| compound | symmetry | case | theory | remark | volume [A^3/atom] | experiment |
|---|---|---|---|---|---|---|
| Li3VSe2Te2 | Cmm2 | - | r²SCAN | - | 32 | - |
| SrCaNH | R3m | - | r2SCAN-L | - | 18 | - |
| Sr2LaFeO6 | Fm-3m | - | r²SCAN | not the ground state | 14 | - |
| Ga3Al2N2As3 | I-4m2 | - | PET-MAD-S 1.6 (machine-learned potential) | - | 17 | - |
| Ni5Sn | R32 | - | HSE06 | - | 12 | - |
| Sc2InN3 | C2/m | - | GGA-PBEsol | - | 12 | - |
| Li3As | Fm-3m | - | PBEsol+D3 | - | 14 | Li3As (P63/mmc): volume = 16.27 Å³/atom (diffraction) |
| PtPdTe4 | P-3m1 | - | GGA-PBEsol | - | 24 | - |
| ordered SnS0.8Se0.2 | R-3m | - | HISS+SOC | - | 25 | - |
| CdZn4S2Te3 | R3m | -0.8% biaxial strain in the (10-10) plane | HSE06 | - | 26 | - |
| Ru3Mo3Al2 | R32 | - | r²SCAN | - | 15 | - |
| β-Ga2O3 | - | - | PET-OMat-S (machine-learned potential) | - | 11 | volume = 10.44 Å³/atom (273 K, diffraction) |
| PdGa7 | Fm-3m | - | GGA-PBEsol | - | 16 | - |
| tetragonal BaO2 | I4/mmm | uniaxial strain ε = +1.5% along [001] | LDA | - | 16 | unstrained BaO2 (I4/mmm): volume = 16.33 Å³/atom (diffraction) |
| BeCd2HgTe4 | I-42m | - | PET-OMat-S (machine-learned potential) | - | 32 | - |
| Gd3Rb2TlS6 | C2/m | - | PET-OMat-S (machine-learned potential) | - | 28 | - |